Calculated properties

Task: estimate the GW (G0W0 from HSE06) result for orthorhombic K2Au2SeS in Pmc21.
Answer: theoretical band gap 3.61 eV

Q: What does evGW@r2SCAN give for triclinic Ga2Al2TeS3Se2 in P1?
A: The theoretical band gap is 3.63 eV.

Q: What does hybrid DFT (HSE06) give for orthorhombic Mg3ZnO4 in Cmmm (+1% biaxial strain in the (001) plane)?
A: The theoretical band gap is 5.13 eV.

Task: estimate the DFT (PBEsol) result for MgZn2SSe2 in Cm (on the lattice of CdZn2SSe2).
Answer: theoretical band gap 1.66 eV

Task: estimate the DFT (PBEsol) result for LaPbSbO6 in P312.
Answer: theoretical band gap 2.16 eV

Task: estimate the r2SCAN+D3(BJ) result for monoclinic BiSb3SeTe5 in Cm.
Answer: theoretical band gap 0.26 eV

Task: estimate the hybrid DFT (HSE06) result for rhombohedral Al4PBiSb2 in R3m.
Answer: theoretical band gap 0.43 eV

Task: estimate the optB88-vdW result for AlB2-type YSi2.
Answer: theoretical band gap 0.00 eV
When YSi2 (phase not stated) is measured, the band gap is 0 eV (metallic, no gap).

Task: estimate the PBEsol+D3(BJ) result for trigonal Al4P3As in P3m1.
Answer: theoretical band gap 1.53 eV

Q: What does MN15-L give for anti-NiAs-type NbN?
A: The theoretical band gap is 0.00 eV.
Experiment gives NbN (Fm-3m) a band gap of 0 eV (a metal, no gap).

Task: estimate the DFT (PBEsol) result for rhombohedral Li2CdZnSb2 in R3m.
Answer: theoretical band gap 0.38 eV

Q: What does hybrid DFT (HSE06) give for tetragonal Au3ZnAl2 in P4/mmm?
A: The theoretical band gap is 0.00 eV.

Q: What does HSE06+D3(BJ) give for monoclinic CH5NO2 in Pc (at 3 GPa)?
A: The theoretical band gap is 6.17 eV.

Q: What does hybrid DFT (HSE06) give for AgC2N3 in Pnma (-3% uniaxial strain along [001], other dimensions held)?
A: The theoretical band gap is 4.92 eV.

Task: estimate the hybrid DFT (HSE06) result for orthorhombic PbSi3CGe3 in Amm2 (+1.5% biaxial strain in the (010) plane).
Answer: theoretical band gap 0.00 eV

Q: What does HSE12s give for Mg2Sc2Ag3Zn in P-4m2?
A: The theoretical band gap is 0.00 eV.

Task: estimate the B1WC result for monoclinic Mg2SnTe2Se2 in P2 (at 6 GPa).
Answer: theoretical band gap 0.67 eV

Task: estimate the DFT (r2SCAN) result for orthorhombic W3S8O in Cmmm (at 6 GPa).
Answer: theoretical band gap 0.00 eV

Q: What does AM05 give for tetragonal MgYScCo2 in I-4m2?
A: The theoretical band gap is 0.00 eV.

Q: What does hybrid DFT (HSE06) give for monoclinic TiTeH2 in Cm?
A: The theoretical band gap is 0.00 eV.

Q: What does DD-RSH-CAM give for cubic NaLaOsH6 in F-43m?
A: The theoretical band gap is 4.62 eV.

Q: What does DFT (r2SCAN) give for Sc3Zr3Ru3CuPt2 in Imm2?
A: The theoretical band gap is 0.00 eV.

Task: estimate the evGW0@r2SCAN result for rhombohedral Zr3SeS5 in R3.
Answer: theoretical band gap 1.84 eV

Task: estimate the HSEsol result for orthorhombic BaSrCdAs2 in Cmc21 (-3% biaxial strain in the (001) plane).
Answer: theoretical band gap 1.15 eV